According to r2SCAN meta-GGA, ordered W₀.₁₂₅Mo₀.₈₇₅N (Cm) (under biaxial strain of -1.5% in the (010) plane) has a lattice constant a of 9.893 Å, a lattice constant b of 5.824 Å, a lattice constant c of 5.549 Å, a density of 10.05 g/cm³, a mean distance to the nearest neighbour of 2.136 Å and a shortest distance from Mo to its first shell of neighbours of 2.117 Å. According to DFT (PBEsol), TaNbO₅ (P2/m) has a lattice constant a of 6.194 Å, a lattice constant b of 3.783 Å, a lattice constant c of 7.330 Å, a density of 6.842 g/cm³, a mean distance to the nearest neighbour of 1.950 Å and a β of the conventional cell of 90.36 °. At the DFT (PBEsol) level, iridarsenite (IrAs2) (P21/c) shows a lattice constant a of 6.066 Å, a lattice constant b of 6.083 Å, a lattice constant c of 6.177 Å, a density of 10.84 g/cm³, a mean distance to the nearest neighbour of 2.441 Å and a β of the conventional cell of 113.2 °. When IrAs2 (P21/c) is measured, a = 6.055, b = 6.072, c = 6.159 Å (powder, on the paper's own axes) and the density is 10.92 g/cm³ (iridarsenite). According to PBE+U, EuHo2S4 (Pnma) has a lattice constant a of 11.98 Å, a lattice constant b of 3.973 Å and a lattice constant c of 14.29 Å. According to DFT (PBE), Be2YN2Cl (P-6m2) has a lattice constant a of 3.124 Å, a lattice constant c of 8.431 Å, a density of 3.971 g/cm³, a mean distance to the nearest neighbour of 2.012 Å, a shortest distance from Y to its first shell of neighbours of 2.373 Å and a longest distance from Y to its first shell of neighbours of 2.373 Å. According to DFT (PBEsol), GeAl (Cmmm) has a lattice constant a of 2.849 Å, a lattice constant b of 5.024 Å, a lattice constant c of 4.866 Å, a density of 4.750 g/cm³ and a mean distance to the nearest neighbour of 2.819 Å. According to DFT (PBEsol), SrCd₂As₂ (P3̄m1) (under biaxial strain of -1.2% in the (0001) plane) has a lattice constant a of 4.388 Å, a lattice constant c of 7.399 Å, a density of 6.221 g/cm³, a mean distance to the nearest neighbour of 2.776 Å, a shortest distance from As to its first shell of neighbours of 2.687 Å and a longest distance from As to its first shell of neighbours of 3.131 Å. Experimentally, unstrained SrCd2As2 (P-3m1) has a = 4.46, c = 7.42 Å. According to DFT (PBE), In₆GaAlN₈ (Pm) (at 9 GPa) has a lattice constant a of 5.897 Å, a lattice constant b of 3.405 Å, a lattice constant c of 11.14 Å, a density of 6.663 g/cm³, a mean distance to the nearest neighbour of 2.040 Å and a shortest distance from Ga to its first shell of neighbours of 1.912 Å. According to DFT (PBEsol), MnFe₂ (C2/m) (under biaxial strain of -0.8% in the (010) plane) has a lattice constant a of 7.653 Å, a lattice constant b of 3.468 Å, a lattice constant c of 2.430 Å, a density of 8.985 g/cm³, a mean distance to the nearest neighbour of 2.409 Å and a shortest distance from Mn to its first shell of neighbours of 2.422 Å. According to DFT (PBE), GeSi5 (P3m1) (at 4 GPa) has a lattice constant a of 3.843 Å, a lattice constant c of 18.79 Å, a density of 2.945 g/cm³, a mean distance to the nearest neighbour of 2.340 Å, a shortest distance from Ge to its first shell of neighbours of 2.365 Å and a longest distance from Ge to its first shell of neighbours of 2.386 Å. According to DFT (PBE), HfMnIr₂B₂ (P6̄2m) has a lattice constant a of 8.715 Å and a lattice constant c of 3.276 Å. According to DFT (PBEsol), Cr4AlSnC2 (P-6m2) (+1.2% biaxial strain in the (0001) plane) has a lattice constant a of 2.956 Å, a lattice constant c of 12.47 Å, a density of 6.646 g/cm³, a mean distance to the nearest neighbour of 2.161 Å, a shortest distance from C to its first shell of neighbours of 1.970 Å and a longest distance from C to its first shell of neighbours of 1.978 Å. According to DFT (PBEsol), In₂GaAlN₄ (P3m1) has a lattice constant a of 3.332 Å, a lattice constant c of 21.89 Å, a density of 6.034 g/cm³, a mean distance to the nearest neighbour of 1.981 Å, a shortest distance from Ga to its first shell of neighbours of 1.922 Å and a longest distance from Ga to its first shell of neighbours of 2.016 Å. According to DFT-LDA, SrZrN2 (R-3m) (-0.8% biaxial strain in the (0001) plane) has a lattice constant a of 3.290 Å, a lattice constant c of 17.55 Å, a density of 6.263 g/cm³, a mean distance to the nearest neighbour of 2.320 Å, a shortest distance from N to its first shell of neighbours of 2.232 Å and a longest distance from N to its first shell of neighbours of 2.232 Å. In the lab, unstrained SrZrN2 (R-3m) shows a = 3.373, c = 17.676 Å (powder X-ray diffraction). According to DFT (PBEsol), Zr2PbSiO8 (I-4m2) (+0.8% uniaxial strain along [001]) has a lattice constant a of 6.751 Å, a lattice constant c of 6.547 Å, a density of 6.073 g/cm³, a mean distance to the nearest neighbour of 1.884 Å, a shortest distance from Si to its first shell of neighbours of 1.660 Å and a longest distance from Si to its first shell of neighbours of 1.660 Å. According to DFT (PBEsol), CaSnPbCl6 (P312) (-2.4% biaxial strain in the (0001) plane) has a lattice constant a of 6.902 Å, a lattice constant c of 6.287 Å, a density of 3.704 g/cm³, a mean distance to the nearest neighbour of 2.752 Å, a shortest distance from Ca to its first shell of neighbours of 2.729 Å and a longest distance from Ca to its first shell of neighbours of 2.729 Å. At the DFT (PBEsol) level, ordered Cd₀.₂Zn₀.₈S (R3m) shows a lattice constant a of 3.842 Å, a lattice constant c of 47.58 Å, a density of 4.377 g/cm³, a mean distance to the nearest neighbour of 2.336 Å, a shortest distance from Zn to its first shell of neighbours of 2.312 Å and a longest distance from Zn to its first shell of neighbours of 2.344 Å. At the DFT (PBE) level, CrNiP (Pnma) shows a lattice constant a of 5.831 Å, a lattice constant b of 3.524 Å and a lattice constant c of 6.811 Å. In experiments on it, a = 5.796, b = 3.534, c = 6.812 Å (298 K, powder X-ray diffraction, on the paper's own axes). According to PBE+D3(BJ), α-HgS (under biaxial strain of -1% in the (0001) plane) has a lattice constant a of 4.124 Å, a lattice constant c of 9.574 Å, a density of 8.220 g/cm³, a mean distance to the nearest neighbour of 2.413 Å, a shortest distance from Hg to its first shell of neighbours of 2.413 Å and a longest distance from Hg to its first shell of neighbours of 2.413 Å. Measurements on unstrained HgS (cinnabar type (B9), P3121) find a = 4.16, c = 9.52 Å. Measurements on unstrained HgS (cinnabar, P3121) find a density of 8.05 g/cm³ (single crystal). According to DFT (PBEsol), Mo₆PtAl (Pm3̄) has a lattice constant a of 4.943 Å, a density of 10.97 g/cm³, a mean distance to the nearest neighbour of 2.514 Å, a shortest distance from Al to its first shell of neighbours of 2.754 Å and a longest distance from Al to its first shell of neighbours of 2.754 Å. At the DFT (PBE) level, TiSi₂TaC₄ (P3m1) shows a lattice constant a of 3.231 Å, a lattice constant c of 10.81 Å, a density of 5.659 g/cm³, a mean distance to the nearest neighbour of 1.952 Å, a shortest distance from Ti to its first shell of neighbours of 2.011 Å and a longest distance from Ti to its first shell of neighbours of 2.106 Å. According to DFT (PBE), Sn₂GeS₃ (P3̄m1) has a lattice constant a of 4.037 Å, a lattice constant c of 9.921 Å, a density of 4.818 g/cm³ and a mean distance to the nearest neighbour of 2.836 Å. According to r2SCAN meta-GGA, In6P2As3Sb (P3m1) has a lattice constant a of 3.979 Å, a lattice constant c of 20.24 Å, a density of 6.567 g/cm³ and a mean distance to the nearest neighbour of 2.789 Å. According to DFT (PBEsol), rhombohedral BiAlO₃ has a lattice constant a of 5.358 Å, a lattice constant c of 13.22 Å, a density of 8.606 g/cm³ and a mean distance to the nearest neighbour of 1.977 Å. As measured, it has a = 5.375, c = 13.391 Å (powder) and a density of 8.201 g/cm³ (perovskite, from unit-cell volume).